First-principles data

Sc5Pd2Ga5 (space group Immm, No. 71) by r²SCAN -> number of 4p electrons per gallium atom in filled states 2.5, centroid of the occupied Ga 4p PDOS (EF = 0) -2.55 eV
VPd2Pt9 (space group P4/mmm) by r²SCAN -> absolute value of eQV_zz/h at the palladium nucleus 26.8 MHz, highest NQR transition frequency for Pd 8.05 MHz
Ca6Ag16P (space group Im-3m, No. 229) by r²SCAN -> number of 4d electrons per silver atom in filled states 9.9, centroid of the occupied Ag 4d PDOS (EF = 0) -4.97 eV, number of 3p electrons per phosphorus atom in filled states 5.0, centroid of the occupied P 3p PDOS (EF = 0) -2.55 eV
InGaCl4 (space group Pnma, No. 62) by r²SCAN -> r2SCAN-calculated gap in the absence of spin-orbit effects 3.82 eV
Na3In2GaO6 (space group C2/m, No. 12) by r2SCAN with spin–orbit coupling -> hole-band spin splitting 0.00 meV, linear-in-k valence-band spin-splitting parameter 0.00 eV Å, spin splitting of the conduction band 0.00 meV, CB spin-splitting coefficient α 0.00 eV Å
BaCaZnSn (space group F-43m, No. 216) by r²SCAN -> elastic constant C11 58.6 GPa, elastic constant C12 17.9 GPa, elastic constant C44 21.3 GPa
MgAg6Sb (space group P4/mmm) by r²SCAN -> DOS at EF with SOC 0.32 per eV per atom
BaAg2Si2 (space group P4/nmm, No. 129) by r²SCAN -> enthalpy of formation -0.16 eV per atom
C6H8Br2Cl4N4Pd (space group C2/c, No. 15) by r2SCAN+rVV10 -> mean Bader effective charge QB of Pd 0.65 e, mean Bader effective charge QB of C 0.66 e, mean Bader effective charge QB of N -1.34 e, mean Bader effective charge QB of H 0.36 e, mean Bader effective charge QB of Br 0.05 e, mean Bader effective charge QB of Cl -0.57 e
ZrCo4Rh (space group F-43m) by r²SCAN -> average volume per atom 12.9 Å^3/atom
CuZnGa3 (space group C2/m, No. 12) by r²SCAN -> ε2 at 3 eV excluding the intraband (Drude) term 10, ε2 at 5 eV excluding the intraband (Drude) term 3.3
(NH4)2CuCl4·2H2O (space group P4_2/mnm, No. 136) by r2SCAN+rVV10 shifted to the HSE06 gap -> ordinary index no at 589 nm (E ⊥ c) 1.71, refractive index nc at 589 nm 1.70 [expt.: refractive index 1.668 (powder, at 589 nm, in the basal plane, grain immersion in white light), refractive index 1.641 (at 589 nm, along c)]
Sr4V3O10 (space group Immm, No. 71) by r2SCAN+U (remark: metallic, and in good metals electrons carry most of the heat) -> B/G ratio 1.69, longitudinal wave speed cL 7.29 km s⁻¹, sound velocity vT (shear mode) 4.19 km s⁻¹, mean acoustic wave velocity 4.65 km s⁻¹, Debye temp. 602 K, minimal lattice thermal conductivity (k_min) 1.6 W/(m K)
K2USn2S6 (space group C2/m, No. 12) by r2SCAN+rVV10 shifted to the HSE06 gap -> long-wavelength index of refraction 2.68, electronic dielectric constant 7.20, index of refraction at 589 nm 3.67, birefringence in the long-wavelength limit 0.648, birefringence at 589 nm 2.014, absorption threshold for vertical transitions at α = 1 μm⁻¹ 1.91 eV
Sc6Ru2Al (space group Immm) by r²SCAN -> abs. cross section per particle volume (small sphere in water, 400–700 nm) 16 μm²/μm³, abs. cross section per particle volume (small sphere in water, 700–1350 nm) 4.6 μm²/μm³
Ni6InTe2 (space group I4mm, No. 107) by r²SCAN -> shear modulus μ 52.5 GPa, Young modulus 137 GPa, Poisson's ratio 0.31, density 8.81 g cm⁻³, bulk modulus of elasticity 119 GPa, A^U 0.23
MgPuF6 (space group Fm-3m, No. 225) by r²SCAN -> electron DOS mass mde 11 m₀, CB effective density of states at 300 K 9.1e+20 cm⁻³, energy separation to the next conduction band of the same spin 0.44 eV, energy separation to the opposite-spin conduction band minimum 0.97 eV, hole effective mass mh* 26 m₀, valence-band density-of-states effective mass 16 m₀
KTlPaI6 (space group P-31c, No. 163) by r2SCAN+rVV10 -> number of 3p electrons per potassium atom in filled states 6.0, band center ε_3p − E_VBM of occupied K states -14.02 eV, number of 6s electrons per thallium atom in filled states 2.0, band center ε_6s − E_VBM of occupied Tl states -5.06 eV, number of 6p electrons per thallium atom in filled states 0.9, number of 6d electrons per protactinium atom in filled states 2.4
Ba6Au3Sn (space group P21/m) by r²SCAN -> ρλ along the worst axis 93.3 ×10⁻¹⁶ Ω m²
YTc2O8 (space group P-3m1) by r2SCAN+rVV10 -> net magnetic moment μ 0.09 μB/atom
Co2FeF8 (space group Fmm2, No. 42) by r2SCAN+U -> net magnetic moment μ 0.00 μB/atom
GaUCl5 (space group C2/c, No. 15) by r2SCAN+U -> hole effective mass at 20° from the normal to the bc plane 2.7 m₀, hole effective mass at 20° from the c axis 3.5 m₀, m*h,b 7.3 m₀
Rb2LiBrF6 (space group Pmmn) by r2SCAN shifted to the HSE06 gap -> refractive index na at 589 nm 1.66, RI at 589 nm (along b) 1.67, refractive index nc at 589 nm 1.42
Nb2Fe3Sn (space group P6_3/mmc, No. 194) by r²SCAN -> magnitude of the spin contribution to the niobium magnetic moment in the presence of SOC 0.24 μB, magnitude of the spin contribution to the iron magnetic moment in the presence of SOC 2.62 μB
TlIn2IO8 (space group Cmmm) by r²SCAN -> EFG Vzz (Tl) -50.5 ×10²¹ V/m², Tl-site field-gradient asymmetry parameter 0.77, EFG Vzz (In) -7.02 ×10²¹ V/m², In-site field-gradient asymmetry parameter 0.47, absolute value of eQV_zz/h at the indium nucleus 131 MHz, highest NQR transition frequency for In 21.4 MHz
Cs5SbS4F2 (space group Amm2, No. 38) by r2SCAN+rVV10 -> shortest Sb–S bond length 2.34 Å, shortest Cs–F bond length 2.81 Å
C12H11IO (space group P-1) by r2SCAN+rVV10 -> E_hull 206 meV/atom, cohesion energy 4.94 eV per atom, density 1.95 g cm⁻³, formation energy with SOC -0.041 eV per atom
V2Cr3 (space group I4/mmm, No. 139) by r²SCAN -> bare Drude plasma energy 4.97 eV, minimum principal-axis bare plasma energy ħω_p,min 3.46 eV, position of the lowest plasmon resonance 10.32 eV, solar energy absorption of an opaque layer 43 %, daylight transmittance of a 10 nm film 13 %, bandwidth of hyperbolic dispersion 0.00 eV
ZrSb2 (space group I4/mcm, No. 140) by r²SCAN -> nearest-neighbour Sb–Sb distance 2.84 Å, shortest Zr–Sb bond length 3.05 Å
MnInZrS3 (space group Cmcm, No. 63) by r²SCAN -> maximum spin moment within an atomic sphere 3.76 μB
PuBr2Cl6 (space group C2/c, No. 15) by r2SCAN+rVV10 -> EFG Vzz (Br) 129 ×10²¹ V/m², Br-site field-gradient asymmetry parameter 0.02, absolute value of eQV_zz/h at the bromine nucleus 962 MHz, highest NQR transition frequency for Br 481 MHz
Mn2Ta2O7 (space group C2/m, No. 12) by HSE06 -> calculated smallest valence-to-conduction band separation at the same k-point 4.29 eV, calculated Eg (with SOC) 4.17 eV